{"formula": "Au2Cu2AlIn3Te8", "sg": "C2", "xc": "r2SCAN", "energy of formation [eV/atom]": -0.34}
{"formula": "AlPd₂Sr(101̄0) surface", "sg": "P6₃/mmc", "case": "3.8 Å film", "xc": "PBEsol", "surface energy [J/m2]": 1.36}
{"formula": "A15 Nb3Ge", "sg": "Pm-3n", "case": "Na substituting for Ge, 1 in 8", "xc": "r2SCAN", "lattice constant a [Å]": 5.169, "mean distance from the doped site to its 12 nearest neighbours [Å]": 2.985, "change in volume per atom [%]": 1.287}
{"formula": "Zr₂N₂O", "sg": "I4/mmm", "xc": "PBEsol", "energy of formation [eV/atom]": -2.19}
{"formula": "Ga₂Ru(001) surface", "sg": "Fddd", "case": "6.5 Å film", "xc": "r2SCAN+D3(BJ)-ATM", "work function [eV]": 4.38}
{"formula": "Zn₂₀Fe₂Ti", "sg": "Fd3̄m", "xc": "SevenNet-0 (machine-learned potential)", "energy of formation [eV/atom]": -0.10}
{"formula": "Ga₉TeSe₅S₃", "sg": "P31m", "case": "middle pair", "xc": "GW (G0W0 from r2SCAN)", "calculated widest gap near the Fermi level [eV]": 2.031, "calculated gap between filled and empty levels [eV]": 2.031}
{"formula": "Mo₄ZrHf₃Si₄", "sg": "Pm", "xc": "AM05", "density of states within about 0.4 eV of the Fermi level [states/eV per atom]": 0.463}
{"formula": "Ag₂AuMg₃", "sg": "P4/mmm", "xc": "PBEsol", "elastic constant C33 [GPa]": 98.49, "elastic constant C44 [GPa]": 60.26, "Poisson's ratio (Hill average)": 0.305, "longitudinal speed of sound in a polycrystal [km/s]": 4.053, "transverse speed of sound in a polycrystal [km/s]": 2.148, "elastic Debye temperature [K]": 275.1}
{"formula": "ScRbS₂(112̄0) surface", "sg": "R3̄m", "case": "7.6 Å film", "xc": "PBEsol", "electron affinity [eV]": 2.41}
{"formula": "LiNbO3-type ReLiO₃(112̄0) surface", "case": "10.1 Å film", "xc": "PBEsol", "surface energy [J/m2]": 1.30}
{"formula": "Al₃Ir₂La", "sg": "Cmcm", "case": "neutral antisite iridium on the aluminum sublattice (5-fold site), 24-atom cell", "xc": "r2SCAN", "mean outward shift of the defect site's first shell of neighbours [Å]": -0.009, "largest shift of a host atom [Å]": 0.160}
{"formula": "W₂Ta", "sg": "P6₃/mmc", "xc": "HISS", "density of states within about 0.4 eV of the Fermi level [states/eV per atom]": 0.483}
{"formula": "Sr2FeNbO6", "sg": "P21/c", "case": "(010) surface, 11.1 Å film", "xc": "PBEsol", "remark": "not the ground state", "electron affinity [eV]": 4.60}
{"formula": "AlAsSiS", "sg": "P3m1", "xc": "MS-PBEl", "mean electron mass [m_e]": 0.61}
{"formula": "V₂BaO₆", "sg": "C222", "xc": "PBEsol", "lattice constant a [Å]": 8.423, "lattice constant b [Å]": 12.62, "lattice constant c [Å]": 7.882, "experiment": "a = 8.48, b = 12.61, c = 7.92 Å (synchrotron powder X-ray diffraction, on the paper's own axes)"}
{"formula": "Sc₃Sb₂S", "sg": "P3̄m1", "case": "neutral antimony-site vacancy, 24-atom cell, from the pure elements", "xc": "mBEEF", "remark": "doubtful: it includes the strain energy of another functional's geometry", "defect formation energy [eV]": 2.84}
{"formula": "Ga₄Pd₃PtBa₂", "sg": "C222", "case": "cadmium atom occupying a palladium lattice site (5-fold site), 1 in 9", "xc": "HSE06", "density of states within about 0.4 eV of the Fermi level [states/eV per atom]": 0.431}
{"formula": "Hf6GaBi2", "sg": "P-62m", "xc": "SevenNet-l3i5 (machine-learned potential)", "remark": "doubtful: it relaxed to a cell whose proportions differ from the given one's by over 8%", "bulk modulus [GPa]": 96}
{"formula": "Y8Si3Te3Se", "sg": "R-3m", "case": "neutral Te vacancy, 30-atom cell", "xc": "PBEsol", "density of states within about 0.4 eV of the Fermi level [states/eV per atom]": 0.514}
{"formula": "Ir₈Nb₂PbMg₅", "sg": "Fmm2", "case": "close pair", "xc": "r2SCAN", "remark": "doubtful", "interaction energy of the pair (negative for attraction) [eV]": 0.839}
{"formula": "MnSe", "sg": "Amm2", "case": "antimony atom occupying a selenium lattice site (5-fold site), 1 in 12", "xc": "TM", "net spin moment of the cell [μB]": 0.932, "largest spin moment on one atom [μB]": 4.134}
{"formula": "Sr2Zn3Ga4Si", "sg": "P-4m2", "case": "neutral Ga vacancy (site 1 of 3), 30-atom cell, from the pure elements", "xc": "r2SCAN", "defect formation energy [eV]": 1.22}
{"formula": "Cu₂YLaS₂Te₂", "sg": "Pc", "xc": "r2SCAN", "energy of formation [eV/atom]": -1.44}
{"formula": "InHg₂AgSeS₃", "sg": "Cm", "xc": "r2SCAN", "energy of mixing from AgHg2InS4 and AgHg2InSe4 in the I-42m structure [meV/atom]": 1.897}
{"formula": "ZnCdMg₂Te₄(112̄0) surface", "sg": "R3m", "case": "9.0 Å film", "xc": "HSE06", "surface energy [J/m2]": 0.28}
{"formula": "NbTiHfSi₆", "sg": "Cm", "case": "neutral silicon-site vacancy (next to 1 Nb, 5 Si and 4 Ti), 36-atom cell", "xc": "PBEsol", "density of states within about 0.4 eV of the Fermi level [states/eV per atom]": 0.589}
{"formula": "TlInCdGeSe4", "sg": "I222", "xc": "r2SCAN+rVV10", "mean electron mass [m_e]": 0.53}
{"formula": "Y₈CTe₃S₃", "sg": "R3̄m", "case": "neutral yttrium-site vacancy (3-fold site), 30-atom cell, from the pure elements", "xc": "r2SCAN", "defect formation energy [eV]": 1.75}
{"formula": "IrRuO₄(110) surface", "sg": "I4₁md", "case": "11.2 Å film", "xc": "r2SCAN", "work function [eV]": 5.92}
{"formula": "MgHgO2", "sg": "R-3m", "xc": "revPBE0", "bulk modulus [GPa]": 96}
{"formula": "Ga₂In₂BAs₅", "sg": "R3m", "xc": "r2SCAN", "volume [Å³/atom]": 23.2}